{"formula": "Nb2Cr3Co", "sg": "R-3m", "case": "Fe on the Co site (Fe_{Co}), 1 out of 4", "xc": "GGA-PBEsol", "DOS within ~0.4 eV of E_F [states/eV per atom]": 1.335, "DOS spin polarization near E_F [%]": 0.53, "total spin moment per cell [Bohr magnetons]": 2.88, "maximum atom-resolved spin moment [Bohr magnetons]": 0.673}
{"formula": "La2AgSi2", "sg": "C2/m", "xc": "GGA-PBEsol", "DOS within ~0.4 eV of E_F [states/eV per atom]": 0.647}
{"formula": "CaAl4", "sg": "I4/mmm", "case": "Sc on the Ca site (Sc_{Ca}), 1 out of 9", "xc": "r²SCAN", "DOS within ~0.4 eV of E_F [states/eV per atom]": 0.361}
{"formula": "Heusler NbCo2Al", "xc": "r²SCAN", "DOS within ~0.4 eV of E_F [states/eV per atom]": 0.244, "DOS spin polarization near E_F [%]": 91.24, "maximum atom-resolved spin moment [Bohr magnetons]": 1.179, "lab value": "ordered moment = 0.67 μB (for Co)"}
{"formula": "ZnIn2", "sg": "Fm-3m", "xc": "LDA", "remark": "doubtful", "DOS within ~0.4 eV of E_F [states/eV per atom]": 0.328}
{"formula": "VW2B2", "sg": "P4/mbm", "xc": "GGA-PBEsol", "DOS within ~0.4 eV of E_F [states/eV per atom]": 0.459}
{"formula": "V7Ge", "sg": "Pm-3", "case": "Sn on the Ge site (Sn_{Ge}), 1 out of 4", "xc": "r2SCAN+SOC", "DOS within ~0.4 eV of E_F [states/eV per atom]": 1.000}
{"formula": "GeSi6C6Sn", "sg": "Cm", "case": "neutral interstitial Li (Li_{i}), 42-atom simulation cell", "xc": "OFR2", "DOS within ~0.4 eV of E_F [states/eV per atom]": 0.107}